Within PET-OMat-S (machine-learned potential), FeCoNi (space group P3m1, No. 156) (remark: without LO-TO splitting) is found to have a highest zone-center phonon of 269 cm-1. Within GFN1-xTB (tight binding), 1T-NbSe2 (space group P-3m1) (remark: without LO-TO splitting) is found to have a highest zone-center phonon of 276 cm-1. Experimentally, GeO2 (rutile, P42/mnm) at ambient pressure has a highest zone-centre phonon of 870 cm⁻¹ (single crystal, B2g, Raman). Within DFT (PBEsol), argutite (germanium(IV) oxide) (at 7.5 GPa) (remark: without LO-TO splitting) is found to have a highest zone-center phonon of 857 cm-1. InAuPdSn (space group P3m1, No. 156) was studied in MACE-MPA-0 (machine-learned potential) (remark: without LO-TO splitting), where its highest zone-center phonon equals 168 cm-1. K2PtCl6-type rubidium hexachlorotitanate(IV) was studied in DFT (PBE) (remark: without LO-TO splitting), where its highest zone-center phonon equals 315 cm-1. When GaSb (F-43m) is measured, the highest zone-centre phonon is 226 cm⁻¹ (by Raman scattering, on a bulk sample). zinc-blende gallium(III) antimonide (space group F-43m, No. 216) (+1.6% uniaxial strain along [001], other dimensions held) was studied in PET-OMat-S (machine-learned potential) (remark: without LO-TO splitting), where its highest zone-center phonon equals 207 cm-1. Ba3Bi2O6 (space group I4/mmm) was studied in MACE-MPA-0 (machine-learned potential) (remark: without LO-TO splitting), where its highest zone-center phonon equals 538 cm-1. WCrO6 (space group P4/mmm, No. 123) was studied in MACE-MPA-0 (machine-learned potential) (remark: without LO-TO splitting), where its highest zone-center phonon equals 719 cm-1. Within MACE-MPA-0 (machine-learned potential), Li4BaSe2I2 (space group P4/mmm, No. 123) (remark: without LO-TO splitting) is found to have a highest zone-center phonon of 374 cm-1. Experiment gives unstrained ZrO2 (monoclinic, P21/c) a highest zone-centre phonon of 757 cm⁻¹ (highest Raman-active mode, Raman spectroscopy). rutile-type zirconium(IV) oxide (+2.4% biaxial strain in the (001) plane) was studied in PET-MAD-S 1.6 (machine-learned potential) (remark: without LO-TO splitting), where its highest zone-center phonon equals 737 cm-1. Within DFT (PBEsol), Sr2ScNbO6 (space group Amm2, No. 38) (remark: without LO-TO splitting) is found to have a highest zone-center phonon of 784 cm-1. Within r2SCAN+rVV10, NiFe2 (space group Fm-3m, No. 225) (remark: without LO-TO splitting) is found to have a highest zone-center phonon of 289 cm-1. Co2Pt2PbGe (space group P-6m2, No. 187) was studied in MACE-MPA-0 (machine-learned potential) (remark: without LO-TO splitting), where its highest zone-center phonon equals 187 cm-1. PbTi2SnS6 (space group P4/mmm) was studied in MACE-MPA-0 (machine-learned potential) (remark: without LO-TO splitting), where its highest zone-center phonon equals 394 cm-1. Within DFT (PBE), OsPAs (space group Pmn2_1, No. 31) (remark: without LO-TO splitting) is found to have a highest zone-center phonon of 465 cm-1. ScGa2AlN4 (space group P-42m, No. 111) (at 4 GPa) was studied in DFT (PBEsol) (remark: without LO-TO splitting), where its highest zone-center phonon equals 708 cm-1. KLiSnN2 (space group P-4m2, No. 115) (-0.5% biaxial strain in the (100) plane) was studied in DFT (PBEsol) (remark: without LO-TO splitting), where its highest zone-center phonon equals 560 cm-1. perovskite potassium magnesium hydride (+1.5% biaxial strain in the (001) plane) was studied in DFT (PBEsol) (remark: without LO-TO splitting), where its highest zone-center phonon equals 1255 cm-1. Within DFT (PBE), CuPt-ordered In2PAs (+3% biaxial strain in the (0001) plane, other dimensions held) (remark: without LO-TO splitting) is found to have a highest zone-center phonon of 276 cm-1. Within EAM (force field), beta-Ti3Au (space group Pm-3n, No. 223) (+1.6% biaxial strain in the (001) plane, other dimensions held) (remark: without LO-TO splitting) is found to have a highest zone-center phonon of 366 cm-1. Na5Pb2O6 (space group P-31m, No. 162) was studied in SevenNet-0 (machine-learned potential) (remark: without LO-TO splitting), where its highest zone-center phonon equals 451 cm-1. Within DFT (PBEsol), α-tungstia (space group P4/nmm, No. 129) (+1.5% biaxial strain in the (001) plane, other dimensions held) (remark: without LO-TO splitting) is found to have a highest zone-center phonon of 970 cm-1. fluorite-type nickel disilicide was studied in DFT (PBE) (remark: without LO-TO splitting), where its highest zone-center phonon equals 313 cm-1. Within PET-OMat-S (machine-learned potential), Fe4Pd (space group I4/mmm, No. 139) (remark: without LO-TO splitting) is found to have a highest zone-center phonon of 274 cm-1.